First-principles data

| compound | space group | system | expt. | method | remark | result |
|---|---|---|---|---|---|---|
| CaPt2AlSn | P4/nmm | -1% uniaxial strain along [110] | - | DFT-r2SCAN | - | N(E) within ~0.2 eV of E$_F$ 0.528 states/eV per atom; strain energy per atom -0.076 meV/atom; uniaxial normal stress (compression negative) -0.156 GPa |
| Bi4 In1 Se7 | No. 164 | -2% equibiaxial strain in (0001) | - | rVV10 | doubtful: the average over energy may be far from the value at the Fermi level itself, and can even change the other way | N(E) within ~0.4 eV of E$_F$ 0.237 states/eV per atom |
| delafossite CuGaO$_2$ | - | uniaxial strain ε = -0.75% along [11-20] | unstrained CuGaO2 (R-3m): volume 11.32 Å³/atom (diffraction) | DFT-HSE06 | - | cell volume per atom 11.0 Å³/atom |
| As1 Hg1 P1 | No. 160 | - | - | DFT-HSE06 | doubtful: it relaxed to a cell whose proportions differ from the given one's by over 8% | shear modulus (VRH average) 12.06 GPa; Young's modulus E in the Hill approximation 29.79 GPa; elastic constant C$_{11}$ 92.03 GPa; elastic constant C$_{12}$ 15.81 GPa; elastic constant C$_{13}$ 2.42 GPa; elastic constant C$_{33}$ 12.80 GPa |
| Al1 Be1 Ir1 Zr1 | No. 216 | - | - | DFT-PBEsol | - | lowest optical phonon frequency at Γ (imaginary shown as negative) 165.4 cm^-1; optical birefringence (extraordinary minus ordinary) 0.000 |
| L12 Fe$_3$Ga | - | under uniaxial strain of +1.5% in the [111] direction, other dimensions fixed | - | DFT-r2SCAN | - | net magnetic moment μ 1.83 μB/atom |
| Cu1 Sn2 V1 | No. 123 | - | - | DFT-PBEsol | not the ground state; doubtful | N(E) within ~0.2 eV of E$_F$ 0.881 states/eV per atom; average electron speed at the Fermi level 3.829 10⁵ m/s; shear modulus (VRH average) 23.42 GPa; Young's modulus E in the Hill approximation 65.56 GPa; elastic constant C$_{11}$ 142.9 GPa; elastic constant C$_{12}$ 74.10 GPa |
| WC-type MoN | - | - | - | SevenNet-l3i5 (machine-learned potential) | - | elastic constant C$_{44}$ 82.04 GPa; Poisson's ratio (Voigt–Reuss–Hill average) 0.365; aggregate compressional wave velocity V$_P$ 7.471 km s⁻¹; v$_t$ (polycrystal) 3.449 km s⁻¹; Debye temperature from elastic constants 531.8 K |